Calculated properties

Mn$_{2}$AuIn (P4/mmm, tetragonal) | DFT-PBEsol | density of states within about 0.4 eV of the Fermi level 0.562 states/eV per atom | largest spin moment on one atom 3.414 μB
HfNbAl$_{6}$ (C2/m, monoclinic) | DFT (LDA) (remark: doubtful: it includes the strain energy of another functional's geometry) | formation energy -0.43 eV/atom
rock-salt cadmium(II) telluride (Fm$\bar{3}$m, cubic), -0.75% [110] uniaxial strain | DFT-r2SCAN | volume 28.1 Å³/atom; vs lab value: unstrained CdTe (F-43m): volume = 34.01 Å³/atom (diffraction)
Mg2TiSiO6 (Cm) | MACE-MPA-0+D3(BJ) (machine-learned potential) | formation energy -2.95 eV/atom